Relaxed structures from a DFT study of W on Si's site in Si2CN4 (Aea2)

They can include metastable forms and reference structures, such as a clean host or a free molecule. Learned potentials proposed many of the starting structures, and made any amorphous part.

A periodic cell (C12N48Si23W, charge +1, net moment 1 μB), relaxed in HSE06 with forces of up to 0.30 eV/Å left:
84
Lattice="10.9346 0 0 5.4673 -6.963 -7.2743 5.4673 6.963 -7.2743" pbc="T T T"
C 10.773 -0.193 -14.329
C 16.409 0.024 -14.332
N 19.308 -1.18 -11.916
C 13.683 0.022 -11.88
C 19.151 0.008 -11.912
N 13.483 1.205 -11.897
N 18.998 1.196 -11.865
N 13.875 -1.159 -11.82
Si 7.773 -4.186 -9.765
Si 13.163 -4.157 -9.7
Si 10.441 -2.789 -9.712
Si 15.892 -2.82 -9.733
Si 11.464 2.839 -9.704
Si 16.953 2.762 -9.716
Si 8.703 4.123 -9.661
Si 14.234 4.155 -9.683
C 16.45 -0.057 -9.453
C 10.943 0.025 -9.473
N 16.6 1.125 -9.508
N 11.129 1.208 -9.461
N 10.755 -1.158 -9.437
N 16.304 -1.246 -9.34
N 17.144 -3.849 -9.067
N 8.926 -3.186 -8.967
N 12.973 3.226 -8.962
N 11.664 -3.743 -8.949
N 14.427 -3.25 -8.92
N 7.514 3.122 -8.931
N 15.726 3.688 -8.948
N 10.24 3.793 -8.949
W 5.87 -4.219 -7.253
Si 11.477 -4.13 -7.279
Si 8.782 -2.784 -7.302
Si 14.118 -2.739 -7.295
Si 7.712 2.784 -7.256
Si 13.134 2.852 -7.29
Si 15.906 3.988 -7.28
Si 10.408 4.175 -7.278
N 13.602 -1.155 -7.2
N 16.088 -5.947 -7.096
C 13.573 0.043 -7.134
N 11.084 -5.748 -7.028
N 8.321 -1.195 -7.041
C 8.265 0.003 -7.036
N 8.207 1.196 -6.978
N 13.531 1.233 -7.032
N 5.467 5.6 -6.999
N 10.796 5.798 -7.04
N 7.56 -3.759 -6.518
N 12.988 -3.773 -6.518
N 10.269 -3.151 -6.528
N 6.177 3.045 -6.513
N 11.628 3.203 -6.535
N 8.884 3.83 -6.534
N 14.381 3.779 -6.542
N 15.623 -2.983 -6.445
Si 11.494 2.825 -4.864
Si 8.754 4.176 -4.857
Si 14.236 4.161 -4.875
Si 7.693 -4.121 -4.816
Si 13.138 -4.146 -4.845
Si 10.425 -2.796 -4.847
Si 6.036 2.817 -4.819
Si 4.895 -2.735 -4.745
N 10.816 -1.174 -4.594
C 10.965 0.016 -4.611
N 11.116 1.206 -4.575
C 5.463 0.039 -4.466
N 5.661 1.215 -4.463
N 5.262 -1.142 -4.407
N 6.145 -3.76 -4.123
N 11.621 -3.794 -4.104
N 3.393 -3.173 -4.06
N 8.903 -3.145 -4.092
N 7.549 3.208 -4.092
N 13.035 3.164 -4.144
N 4.817 3.818 -4.115
N 10.275 3.808 -4.125
C 2.734 -0.032 -2.16
C 8.26 -0.002 -2.173
N 8.005 1.167 -2.206
N 2.811 -1.224 -2.108
N 8.523 -1.17 -2.089
N 2.646 1.168 -2.148

A periodic cell (C12N48Si23W, net moment 2 μB), relaxed in HSE06 with forces of up to 0.11 eV/Å left:
84
Lattice="10.9346 0 0 5.4673 -6.963 -7.2743 5.4673 6.963 -7.2743" pbc="T T T"
C 21.647 -0.228 -14.263
C 16.42 0.018 -14.337
N 19.321 -1.173 -11.921
C 13.659 0.036 -11.874
C 19.156 0.015 -11.917
N 18.989 1.201 -11.866
N 13.946 -1.129 -11.848
N 13.365 1.199 -11.849
Si 7.767 -4.166 -9.764
Si 13.183 -4.148 -9.7
Si 10.454 -2.787 -9.717
Si 15.927 -2.847 -9.728
Si 16.946 2.763 -9.71
Si 11.455 2.862 -9.711
Si 14.232 4.142 -9.689
Si 8.689 4.136 -9.646
N 10.773 -1.146 -9.486
C 10.939 0.04 -9.503
C 16.417 -0.049 -9.472
N 16.567 1.137 -9.498
N 11.101 1.228 -9.473
N 16.259 -1.234 -9.391
N 17.179 -3.817 -9.092
N 8.954 -3.199 -8.975
N 12.968 3.224 -8.959
N 11.684 -3.731 -8.948
N 14.453 -3.273 -8.902
N 7.513 3.105 -8.927
N 15.727 3.701 -8.946
N 10.232 3.807 -8.941
Si 11.487 -4.124 -7.279
Si 8.758 -2.849 -7.3
Si 14.122 -2.716 -7.288
N 13.505 -1.151 -7.31
Si 7.714 2.755 -7.252
Si 13.135 2.851 -7.289
Si 15.92 4 -7.273
Si 10.402 4.169 -7.271
W 5.759 -4.264 -7.247
C 13.526 0.042 -7.18
N 11.129 -5.76 -7.063
N 8.357 -1.22 -7.082
C 8.279 -0.027 -7.051
N 15.944 -6.01 -7.007
N 8.211 1.17 -6.969
N 13.532 1.229 -7.022
N 10.78 5.795 -7.015
N 5.506 5.569 -6.935
N 7.572 -3.809 -6.531
N 12.988 -3.757 -6.51
N 10.271 -3.169 -6.528
N 6.176 3.015 -6.517
N 11.628 3.199 -6.536
N 8.881 3.814 -6.53
N 14.383 3.78 -6.549
N 15.606 -2.863 -6.429
Si 7.656 -4.106 -4.853
Si 10.411 -2.816 -4.851
Si 11.504 2.82 -4.862
Si 8.768 4.192 -4.857
Si 14.244 4.162 -4.882
Si 13.141 -4.133 -4.84
Si 6.051 2.824 -4.82
Si 4.877 -2.686 -4.746
N 10.783 -1.184 -4.6
C 10.964 0.001 -4.626
N 11.147 1.187 -4.603
C 5.452 0.059 -4.394
N 5.731 1.217 -4.45
N 5.172 -1.101 -4.267
N 13.047 3.166 -4.16
N 11.62 -3.796 -4.099
N 6.134 -3.702 -4.114
N 8.9 -3.177 -4.09
N 7.555 3.243 -4.086
N 4.825 3.815 -4.122
N 10.279 3.794 -4.128
N 3.382 -3.16 -4.043
C 2.736 -0.03 -2.176
C 8.256 -0.005 -2.202
N 2.694 1.167 -2.239
N 8.01 1.166 -2.241
N 2.769 -1.225 -2.057
N 8.504 -1.176 -2.118

A periodic cell (C12N48Si23W, charge -1, net moment 1 μB), relaxed in HSE06 with forces of up to 0.24 eV/Å left:
84
Lattice="10.9346 0 0 5.4673 -6.963 -7.2743 5.4673 6.963 -7.2743" pbc="T T T"
C 21.529 -0.124 -14.405
C 16.442 0.016 -14.321
N 13.302 1.203 -11.985
N 19.291 -1.166 -11.901
C 19.159 0.027 -11.91
C 13.643 0.055 -11.91
N 19.025 1.218 -11.867
N 13.984 -1.095 -11.79
Si 7.847 -4.242 -9.801
Si 13.159 -4.156 -9.69
Si 10.449 -2.78 -9.709
Si 16.922 2.699 -9.675
Si 11.435 2.879 -9.695
Si 14.212 4.119 -9.691
Si 16 -2.98 -9.592
Si 8.657 4.133 -9.603
N 10.794 -1.143 -9.486
C 10.945 0.044 -9.508
N 11.096 1.234 -9.486
N 16.404 -1.333 -9.36
C 16.487 -0.139 -9.416
N 16.575 1.065 -9.422
N 17.246 -4.062 -9.182
N 8.949 -3.184 -8.98
N 11.66 -3.741 -8.932
N 14.418 -3.294 -8.882
N 7.49 3.09 -8.897
N 12.943 3.228 -8.934
N 15.703 3.67 -8.944
N 10.205 3.796 -8.904
N 13.434 -1.135 -7.386
W 5.693 -4.14 -7.293
Si 11.469 -4.118 -7.258
Si 8.748 -2.8 -7.312
Si 14.096 -2.693 -7.274
Si 13.126 2.86 -7.263
Si 15.902 4.088 -7.287
N 15.814 -5.921 -7.218
N 8.511 -1.127 -7.155
C 13.492 0.052 -7.213
Si 7.692 2.808 -7.21
Si 10.398 4.166 -7.238
N 11.139 -5.76 -7.023
C 8.318 0.044 -7.036
N 13.536 1.235 -7.02
N 5.422 5.669 -6.993
N 10.821 5.79 -7.026
N 8.149 1.224 -6.871
N 14.37 3.812 -6.555
N 7.508 -3.652 -6.543
N 12.955 -3.725 -6.48
N 10.243 -3.178 -6.516
N 6.16 3.117 -6.506
N 11.614 3.189 -6.501
N 8.88 3.851 -6.485
N 15.537 -2.745 -6.37
Si 7.584 -4.079 -4.906
Si 14.237 4.175 -4.888
Si 13.127 -4.121 -4.817
Si 10.384 -2.856 -4.828
Si 11.5 2.805 -4.816
Si 6.038 2.861 -4.825
Si 8.79 4.212 -4.794
Si 4.837 -2.645 -4.707
N 10.777 -1.225 -4.558
C 10.97 -0.038 -4.612
N 11.168 1.144 -4.626
N 5.715 1.235 -4.528
C 5.423 0.088 -4.383
N 5.137 -1.062 -4.177
N 13.079 3.135 -4.187
N 11.59 -3.855 -4.074
N 6.107 -3.658 -4.081
N 8.865 -3.215 -4.085
N 7.534 3.268 -4.068
N 4.813 3.834 -4.112
N 10.276 3.758 -4.051
N 3.343 -3.134 -3.999
N 2.995 1.135 -2.371
N 7.943 1.141 -2.285
C 2.87 -0.047 -2.201
C 8.222 -0.022 -2.228
N 8.493 -1.189 -2.139
N 2.755 -1.227 -1.984

A periodic cell (C12N48Si23W, charge -2), relaxed in HSE06 with forces of up to 0.38 eV/Å left:
84
Lattice="10.9346 0 0 5.4673 -6.963 -7.2743 5.4673 6.963 -7.2743" pbc="T T T"
C 16.382 0.054 -14.345
N 13.836 -1.165 -11.95
N 19.398 -1.105 -11.866
C 19.102 0.057 -11.861
C 13.678 0.014 -11.794
N 18.763 1.201 -11.763
N 13.529 1.188 -11.579
Si 7.657 -4.219 -9.765
Si 13.139 -4.089 -9.685
Si 15.92 -2.908 -9.683
Si 10.349 -2.803 -9.666
Si 11.488 2.843 -9.691
Si 16.93 2.772 -9.711
Si 8.722 4.099 -9.693
Si 14.246 4.196 -9.684
N 16.398 -1.271 -9.457
C 16.463 -0.072 -9.494
N 16.53 1.132 -9.491
N 10.619 -1.141 -9.415
C 10.899 0.026 -9.427
N 11.171 1.196 -9.386
N 17.03 -4.065 -9.117
N 14.365 -3.133 -8.957
N 11.623 -3.711 -8.936
N 8.844 -3.251 -8.933
N 7.523 3.093 -8.946
N 12.993 3.265 -8.944
N 10.245 3.776 -8.94
N 15.741 3.757 -8.946
Si 11.482 -4.075 -7.258
Si 14.253 -2.727 -7.261
Si 7.683 2.74 -7.264
Si 13.204 2.927 -7.27
Si 10.399 4.179 -7.281
Si 15.991 4.238 -7.297
W 5.724 -4.957 -7.228
Si 8.635 -2.964 -7.232
N 13.693 -1.087 -7.192
C 13.646 0.105 -7.107
N 5.659 5.796 -7.148
N 10.675 5.839 -7.063
N 11.147 -5.733 -7.039
N 8.215 -1.303 -7.002
C 8.128 -0.108 -7.028
N 8.043 1.098 -7.008
N 13.587 1.306 -6.985
N 15.176 -5.628 -6.758
N 14.433 3.925 -6.554
N 7.58 -4.028 -6.457
N 12.977 -3.676 -6.507
N 10.23 -3.15 -6.525
N 15.744 -2.903 -6.525
N 6.176 3.148 -6.519
N 11.675 3.291 -6.535
N 8.905 3.733 -6.529
Si 13.135 -4.113 -4.855
Si 4.948 -2.769 -4.869
Si 10.395 -2.774 -4.852
Si 11.496 2.887 -4.87
Si 8.737 4.159 -4.863
Si 14.247 4.227 -4.87
Si 7.689 -4.172 -4.798
Si 6.003 2.834 -4.837
C 10.951 0.052 -4.684
N 11.155 1.232 -4.71
N 10.746 -1.129 -4.628
N 5.642 1.207 -4.576
C 5.462 0.021 -4.494
N 5.28 -1.155 -4.349
N 13.019 3.25 -4.151
N 6.158 -3.77 -4.088
N 11.62 -3.723 -4.091
N 3.442 -3.208 -4.083
N 8.894 -3.134 -4.081
N 7.514 3.217 -4.093
N 4.794 3.815 -4.081
N 10.247 3.81 -4.123
N 2.739 1.13 -2.436
C 2.773 -0.06 -2.295
C 8.238 0.05 -2.183
N 7.959 1.213 -2.233
N 2.83 -1.25 -2.131
N 8.496 -1.122 -2.117
C 0.403 0.029 -0.034

A periodic cell (C12N48Si23W, charge -3, net moment 1 μB), relaxed in HSE06 with forces of up to 0.19 eV/Å left:
84
Lattice="10.9346 0 0 5.4673 -6.963 -7.2743 5.4673 6.963 -7.2743" pbc="T T T"
C 16.382 -0.026 -14.286
C 10.943 -0.082 -14.196
N 13.61 -1.144 -11.978
C 13.567 0.059 -12.002
N 13.513 1.255 -11.984
N 19.296 -1.237 -11.848
C 19.12 -0.053 -11.842
N 18.937 1.134 -11.781
N 15.661 -2.978 -11.319
Si 13.13 -4.14 -9.674
Si 10.493 -2.81 -9.707
Si 11.477 2.827 -9.703
Si 14.166 4.128 -9.671
Si 8.788 4.175 -9.681
Si 7.849 -4.193 -9.586
Si 15.768 -2.579 -9.592
N 11.061 -1.214 -9.561
N 15.612 -0.84 -9.58
Si 16.947 2.892 -9.644
C 11.073 -0.015 -9.55
N 11.094 1.183 -9.501
C 16.154 0.213 -9.443
N 16.699 1.275 -9.261
N 11.601 -3.867 -8.924
N 14.2 -3.077 -8.915
N 9.001 -3.023 -8.944
N 12.96 3.165 -8.885
N 7.512 3.309 -8.918
N 10.261 3.735 -8.885
N 15.688 3.822 -8.918
W 16.922 -4.216 -8.12
Si 8.788 -2.733 -7.265
Si 7.672 2.891 -7.262
Si 11.442 -4.182 -7.236
Si 14.142 -2.846 -7.213
Si 13.046 2.781 -7.174
Si 10.442 4.084 -7.178
Si 15.815 4.135 -7.221
C 8.339 0.104 -7.061
N 13.422 1.131 -7.052
N 8.04 1.264 -7.068
N 8.659 -1.046 -7.013
C 13.525 -0.061 -6.977
N 10.809 5.748 -7.046
N 5.841 -5.917 -6.94
N 11.017 -5.793 -6.932
N 13.619 -1.251 -6.858
N 16.007 5.732 -6.849
N 7.524 -3.575 -6.567
N 15.646 -3.197 -6.557
N 12.958 -3.884 -6.481
N 10.292 -3.157 -6.486
N 6.156 3.199 -6.517
N 14.341 3.666 -6.469
N 8.88 3.824 -6.49
N 11.612 3.179 -6.348
Si 7.639 -4.059 -4.963
Si 4.923 -2.869 -4.934
N 10.825 1.15 -4.889
Si 6.018 2.798 -4.853
Si 13.137 -4.191 -4.803
Si 10.403 -2.825 -4.806
Si 14.188 4.073 -4.808
Si 8.702 4.221 -4.823
C 5.477 -0.032 -4.659
C 10.806 -0.026 -4.675
N 5.718 1.147 -4.668
N 5.245 -1.205 -4.604
N 10.786 -1.216 -4.461
Si 11.376 2.735 -4.422
N 11.623 -3.796 -4.057
N 6.165 -3.745 -4.096
N 3.438 -3.23 -4.069
N 8.882 -3.195 -4.068
N 7.511 3.187 -4.08
N 4.8 3.742 -4.091
N 13.026 3.136 -4.004
N 11.204 2.175 -2.53
C 3.124 0.05 -2.275
N 3.244 1.24 -2.338
N 8.271 -1.205 -2.168
N 3.017 -1.149 -2.179
C 8.171 -0.008 -2.188
N 8.049 1.184 -2.164

A periodic cell (C12N48Si23W, charge -4), relaxed in HSE06 with forces of up to 0.30 eV/Å left:
84
Lattice="10.9346 0 0 5.4673 -6.963 -7.2743 5.4673 6.963 -7.2743" pbc="T T T"
C 16.374 -0.024 -14.289
C 10.982 -0.094 -14.19
N 13.593 -1.13 -11.994
C 13.565 0.073 -12.003
N 13.526 1.27 -11.968
N 19.275 -1.263 -11.833
C 19.104 -0.079 -11.84
N 18.925 1.112 -11.791
N 15.66 -2.957 -11.321
Si 13.134 -4.121 -9.668
Si 10.493 -2.825 -9.706
Si 11.48 2.825 -9.699
Si 14.17 4.136 -9.664
Si 8.784 4.181 -9.681
Si 15.794 -2.586 -9.565
N 11.068 -1.222 -9.58
N 15.575 -0.818 -9.59
C 11.083 -0.024 -9.557
Si 16.942 2.892 -9.636
Si 7.834 -4.213 -9.534
N 11.105 1.175 -9.5
C 16.129 0.226 -9.446
N 16.702 1.277 -9.251
N 11.598 -3.882 -8.922
N 9.019 -3.03 -8.935
N 14.16 -3.026 -8.918
N 12.964 3.168 -8.885
N 7.508 3.315 -8.915
N 10.257 3.726 -8.887
N 15.69 3.831 -8.909
W 16.907 -4.215 -8.169
Si 8.782 -2.72 -7.269
Si 7.672 2.906 -7.259
Si 11.436 -4.182 -7.232
Si 14.138 -2.845 -7.214
Si 13.041 2.782 -7.171
Si 10.442 4.08 -7.18
Si 15.81 4.151 -7.208
C 8.362 0.124 -7.074
N 13.412 1.127 -7.071
N 8.046 1.28 -7.066
N 10.805 5.75 -7.065
N 5.936 -5.956 -6.963
N 8.705 -1.019 -7.041
C 13.517 -0.063 -6.969
N 11.009 -5.793 -6.919
N 13.612 -1.25 -6.824
N 15.959 5.741 -6.83
N 15.632 -3.207 -6.55
N 12.953 -3.891 -6.48
N 7.524 -3.515 -6.534
N 10.293 -3.151 -6.482
N 6.156 3.203 -6.513
N 14.342 3.649 -6.459
N 8.879 3.838 -6.487
N 11.61 3.183 -6.36
Si 7.644 -4.041 -4.961
Si 4.918 -2.88 -4.936
N 10.801 1.147 -4.928
Si 6.021 2.795 -4.852
Si 13.136 -4.205 -4.803
Si 10.408 -2.824 -4.802
Si 14.168 4.037 -4.792
Si 8.705 4.235 -4.815
C 5.482 -0.041 -4.663
C 10.796 -0.025 -4.695
N 5.745 1.134 -4.688
N 5.233 -1.21 -4.597
N 10.794 -1.214 -4.464
Si 11.357 2.715 -4.36
N 11.625 -3.8 -4.052
N 6.165 -3.745 -4.089
N 3.438 -3.25 -4.062
N 8.89 -3.186 -4.057
N 7.51 3.192 -4.079
N 4.795 3.725 -4.089
N 13.026 3.086 -3.993
N 11.126 2.163 -2.568
N 3.335 1.232 -2.405
C 3.185 0.051 -2.315
N 8.27 -1.196 -2.165
N 3.023 -1.148 -2.186
C 8.172 0.002 -2.188
N 8.047 1.193 -2.167

A periodic cell (C12N48Si23W, charge -4, net moment 2 μB), relaxed in HSE06 with forces of up to 0.15 eV/Å left:
84
Lattice="10.9346 0 0 5.4673 -6.963 -7.2743 5.4673 6.963 -7.2743" pbc="T T T"
C 16.404 -0.012 -14.314
C 21.052 -0.098 -13.546
C 19.865 -0.045 -12.493
N 19.399 1.129 -12.126
N 13.669 -1.183 -12.048
N 19.405 -1.182 -12.024
C 13.589 0.009 -11.939
N 13.512 1.195 -11.776
Si 15.817 -2.569 -9.754
Si 13.173 -4.157 -9.702
Si 10.405 -2.89 -9.699
N 15.544 -0.863 -9.722
Si 11.484 2.793 -9.703
Si 16.983 2.857 -9.685
Si 14.236 4.103 -9.657
Si 8.764 4.181 -9.7
Si 7.559 -4.183 -9.508
N 10.836 -1.232 -9.527
C 10.963 -0.043 -9.526
C 16.108 0.181 -9.548
N 11.107 1.153 -9.469
N 16.635 1.237 -9.32
N 14.411 -3.253 -8.95
N 17.199 -3.04 -9.032
N 11.67 -3.806 -8.938
N 8.958 -3.215 -8.889
N 13.004 3.116 -8.927
N 7.551 3.203 -8.944
N 10.278 3.75 -8.932
N 15.753 3.82 -8.915
W 5.973 -4.472 -7.482
Si 11.515 -4.15 -7.255
Si 14.217 -2.851 -7.27
Si 7.668 2.827 -7.286
Si 10.413 4.123 -7.265
Si 8.798 -2.826 -7.246
N 13.541 -1.284 -7.228
Si 13.104 2.738 -7.237
Si 15.825 4.173 -7.184
C 13.446 -0.099 -7.128
N 8.063 1.197 -7.058
N 11.093 -5.787 -7.023
N 8.532 -1.151 -6.975
C 8.286 0.017 -7.046
N 13.307 1.083 -6.992
N 10.774 5.762 -7.016
N 5.261 -5.947 -6.656
N 15.997 5.718 -6.746
N 13.024 -3.844 -6.529
N 7.619 -3.74 -6.46
N 10.339 -3.157 -6.489
N 15.708 -2.956 -6.509
N 6.178 3.18 -6.521
N 11.604 3.162 -6.491
N 14.363 3.55 -6.485
N 8.895 3.767 -6.54
Si 13.315 -4.336 -4.874
Si 6.012 2.802 -4.858
Si 8.701 4.168 -4.888
Si 7.704 -4.12 -4.839
Si 4.945 -2.806 -4.849
Si 10.51 -2.85 -4.809
Si 11.472 2.87 -4.778
Si 14.187 4.142 -4.841
N 5.787 1.135 -4.706
C 5.52 -0.023 -4.562
C 10.935 0.015 -4.554
N 10.853 -1.189 -4.53
N 10.995 1.217 -4.539
N 5.285 -1.185 -4.381
N 11.721 -3.867 -4.106
N 6.202 -3.741 -4.073
N 3.456 -3.208 -4.074
N 8.976 -3.21 -4.053
N 7.527 3.18 -4.098
N 4.78 3.677 -4.076
N 10.214 3.89 -4.142
N 12.965 3.167 -4.047
N 3.113 1.177 -2.592
C 3.055 0.01 -2.385
N 8.315 -1.235 -2.151
C 8.183 -0.044 -2.206
N 8.027 1.144 -2.236
N 2.945 -1.187 -2.102

A periodic cell (C12N48Si23W, charge -1, net moment 3 μB), relaxed in HSE06 with forces of up to 0.20 eV/Å left:
84
Lattice="10.9346 0 0 5.4673 -6.963 -7.2743 5.4673 6.963 -7.2743" pbc="T T T"
C 16.425 0.03 -14.331
N 19.312 -1.177 -11.904
C 19.16 0.013 -11.901
C 13.65 0.084 -11.905
N 13.358 1.245 -11.948
N 13.941 -1.082 -11.819
N 19.007 1.201 -11.847
Si 7.745 -4.177 -9.746
Si 13.171 -4.12 -9.698
Si 15.936 -2.886 -9.699
Si 10.433 -2.794 -9.712
Si 16.935 2.752 -9.689
Si 11.456 2.864 -9.695
Si 14.223 4.151 -9.677
Si 8.685 4.132 -9.632
N 10.785 -1.152 -9.51
C 10.953 0.034 -9.505
N 16.573 1.118 -9.464
N 11.121 1.221 -9.459
N 16.34 -1.267 -9.372
C 16.456 -0.077 -9.443
N 17.139 -3.937 -9.125
N 8.933 -3.185 -8.967
N 11.665 -3.733 -8.94
N 14.413 -3.21 -8.92
N 7.501 3.113 -8.909
N 12.962 3.23 -8.938
N 15.714 3.699 -8.934
N 10.223 3.788 -8.919
N 15.617 -6.105 -7.362
Si 11.485 -4.11 -7.266
Si 8.759 -2.794 -7.292
Si 14.167 -2.751 -7.259
Si 13.118 2.846 -7.271
Si 15.906 4.034 -7.26
Si 10.396 4.18 -7.257
W 5.725 -4.425 -7.228
N 13.574 -1.164 -7.206
N 8.541 -1.115 -7.176
Si 7.702 2.804 -7.226
C 15.982 6.701 -7.155
C 13.54 0.03 -7.128
C 8.359 0.054 -7.058
N 11.114 -5.746 -7.042
N 13.489 1.223 -7.014
N 10.805 5.804 -7.028
N 8.206 1.237 -6.895
N 5.479 5.588 -6.901
N 12.991 -3.77 -6.502
N 7.532 -3.605 -6.502
N 10.276 -3.152 -6.515
N 6.159 3.038 -6.508
N 11.611 3.206 -6.517
N 14.367 3.767 -6.536
N 8.869 3.873 -6.514
N 15.622 -2.913 -6.397
Si 7.637 -4.035 -4.888
Si 14.232 4.156 -4.873
Si 13.142 -4.134 -4.828
Si 10.411 -2.82 -4.831
Si 6.045 2.834 -4.817
Si 11.489 2.826 -4.84
Si 8.759 4.238 -4.834
Si 4.875 -2.691 -4.745
N 10.798 -1.191 -4.557
C 10.96 -0.002 -4.607
N 11.124 1.185 -4.614
N 5.737 1.22 -4.459
C 5.448 0.063 -4.391
N 5.158 -1.093 -4.256
N 11.615 -3.814 -4.084
N 6.132 -3.687 -4.082
N 8.902 -3.174 -4.069
N 13.038 3.166 -4.149
N 7.538 3.28 -4.082
N 4.806 3.8 -4.111
N 10.268 3.809 -4.118
N 3.375 -3.161 -4.025
N 2.76 1.165 -2.254
N 7.985 1.181 -2.287
C 2.775 -0.03 -2.17
C 8.232 0.011 -2.219
N 8.467 -1.165 -2.122
N 2.791 -1.226 -2.031

A periodic cell (C12N48Si23W, charge +2), relaxed in DD-RSH-CAM with forces of up to 0.15 eV/Å left:
84
Lattice="10.9346 0 0 5.4673 -6.963 -7.2743 5.4673 6.963 -7.2743" pbc="T T T"
C 10.9 -0.185 -14.296
C 16.388 0.007 -14.342
N 13.843 -1.167 -11.879
N 19.322 -1.17 -11.939
C 13.673 0.009 -11.912
C 19.142 0.009 -11.934
N 13.494 1.191 -11.916
N 18.971 1.188 -11.896
Si 7.769 -4.172 -9.761
Si 15.827 -2.74 -9.756
Si 13.154 -4.164 -9.694
Si 10.444 -2.795 -9.707
Si 11.452 2.823 -9.677
Si 16.947 2.813 -9.708
Si 8.714 4.141 -9.666
Si 14.207 4.156 -9.669
C 10.933 0.013 -9.482
C 16.428 0.005 -9.484
N 11.123 1.187 -9.478
N 16.625 1.169 -9.507
N 10.741 -1.164 -9.442
N 16.234 -1.174 -9.404
N 17.126 -3.727 -9.029
N 11.663 -3.745 -8.935
N 8.933 -3.211 -8.949
N 14.407 -3.229 -8.913
N 7.494 3.195 -8.921
N 12.958 3.219 -8.941
N 15.699 3.7 -8.93
N 10.227 3.778 -8.934
W 5.957 -4.174 -7.283
Si 11.472 -4.158 -7.275
Si 8.816 -2.774 -7.3
Si 14.102 -2.763 -7.285
Si 7.691 2.79 -7.265
Si 13.105 2.832 -7.276
Si 15.864 3.962 -7.264
Si 10.395 4.163 -7.266
N 11.107 -5.779 -7.056
N 13.78 -1.157 -7.08
C 8.216 -0.016 -7.072
C 13.615 0.026 -7.092
N 8.097 1.162 -7.066
N 13.451 1.197 -7.064
N 5.562 -5.932 -6.996
N 8.32 -1.209 -7.037
N 5.324 5.625 -7.015
N 10.727 5.796 -7.037
N 7.553 -3.758 -6.483
N 12.972 -3.77 -6.508
N 10.261 -3.188 -6.51
N 6.175 3.094 -6.497
N 11.619 3.214 -6.511
N 14.362 3.725 -6.511
N 8.886 3.774 -6.518
N 15.633 -3.117 -6.448
Si 11.467 2.824 -4.851
Si 8.722 4.157 -4.86
Si 14.215 4.162 -4.859
Si 7.704 -4.142 -4.754
Si 13.138 -4.146 -4.837
Si 10.423 -2.792 -4.839
Si 6.014 2.809 -4.811
Si 4.918 -2.763 -4.737
N 5.293 -1.158 -4.575
N 10.76 -1.156 -4.639
C 5.473 0.021 -4.562
C 10.937 0.022 -4.632
N 11.114 1.2 -4.577
N 5.652 1.191 -4.506
N 6.161 -3.762 -4.089
N 11.638 -3.751 -4.088
N 3.416 -3.19 -4.059
N 8.914 -3.166 -4.07
N 7.52 3.207 -4.078
N 12.995 3.194 -4.113
N 4.786 3.786 -4.097
N 10.239 3.796 -4.112
N 2.902 -1.17 -2.193
C 2.704 -0.004 -2.18
C 8.243 0.001 -2.187
N 8.046 1.176 -2.184
N 8.456 -1.17 -2.136
N 2.484 1.176 -2.105

A periodic cell (C12N48Si23W, charge +1, net moment 1 μB), relaxed in DD-RSH-CAM with forces of up to 0.22 eV/Å left:
84
Lattice="10.9346 0 0 5.4673 -6.963 -7.2743 5.4673 6.963 -7.2743" pbc="T T T"
C 16.406 0.018 -14.351
N 13.894 -1.15 -11.867
N 19.355 -1.168 -11.937
C 13.676 0.019 -11.91
C 19.157 0.008 -11.937
N 13.448 1.191 -11.92
N 18.963 1.183 -11.901
Si 7.768 -4.169 -9.75
Si 13.168 -4.155 -9.684
Si 10.447 -2.796 -9.698
Si 15.883 -2.805 -9.723
Si 11.462 2.832 -9.69
Si 16.951 2.781 -9.698
Si 14.225 4.153 -9.669
Si 8.708 4.133 -9.65
N 10.746 -1.156 -9.473
C 10.95 0.018 -9.497
C 16.443 -0.032 -9.482
N 16.64 1.136 -9.511
N 11.153 1.191 -9.48
N 16.25 -1.209 -9.401
N 17.154 -3.797 -9.049
N 11.675 -3.736 -8.928
N 8.942 -3.204 -8.944
N 14.428 -3.247 -8.902
N 7.497 3.174 -8.908
N 12.958 3.244 -8.937
N 15.707 3.676 -8.926
N 10.229 3.767 -8.927
Si 11.483 -4.138 -7.264
Si 8.798 -2.783 -7.285
Si 14.127 -2.747 -7.274
Si 13.121 2.848 -7.274
Si 15.892 3.974 -7.261
Si 10.401 4.17 -7.263
W 5.898 -4.225 -7.249
N 13.678 -1.149 -7.172
Si 7.701 2.791 -7.248
N 16.166 -5.961 -7.125
N 11.125 -5.768 -7.053
N 8.397 -1.179 -7.065
C 8.271 0.006 -7.068
C 13.574 0.037 -7.132
N 13.46 1.216 -7.059
N 10.75 5.806 -7.059
C 16.249 6.759 -7.074
N 8.145 1.186 -7.026
N 5.395 5.593 -7.01
N 12.981 -3.755 -6.498
N 7.566 -3.724 -6.488
N 10.268 -3.183 -6.505
N 6.183 3.072 -6.49
N 11.631 3.229 -6.51
N 14.381 3.738 -6.514
N 8.89 3.8 -6.512
N 15.618 -3.033 -6.42
Si 14.234 4.158 -4.86
Si 7.7 -4.123 -4.799
Si 13.14 -4.145 -4.832
Si 10.425 -2.798 -4.834
Si 6.032 2.81 -4.806
Si 11.488 2.828 -4.848
Si 8.745 4.169 -4.845
Si 4.897 -2.745 -4.733
N 10.769 -1.161 -4.621
C 10.96 0.016 -4.634
N 11.152 1.193 -4.602
N 5.237 -1.139 -4.456
C 5.468 0.03 -4.5
N 5.696 1.193 -4.492
N 11.637 -3.764 -4.078
N 6.159 -3.742 -4.098
N 8.919 -3.178 -4.065
N 7.532 3.225 -4.068
N 13.017 3.196 -4.119
N 4.802 3.782 -4.09
N 10.253 3.783 -4.102
N 3.408 -3.2 -4.035
C 2.737 -0.016 -2.181
C 8.258 0.002 -2.194
N 2.585 1.171 -2.164
N 8.009 1.166 -2.211
N 2.877 -1.195 -2.141
N 8.515 -1.162 -2.132
